Calculated properties

At the DFT (LDA) level, BAs in P63/mmc shows a volume of 17.6 Å³/atom. In experiments on BAs (F-43m), the volume is 13.63 Å³/atom (diffraction).

At the SevenNet-0+D3(BJ) (machine-learned potential) level, HfWO5 in Pmn21 shows a volume of 14.5 Å³/atom.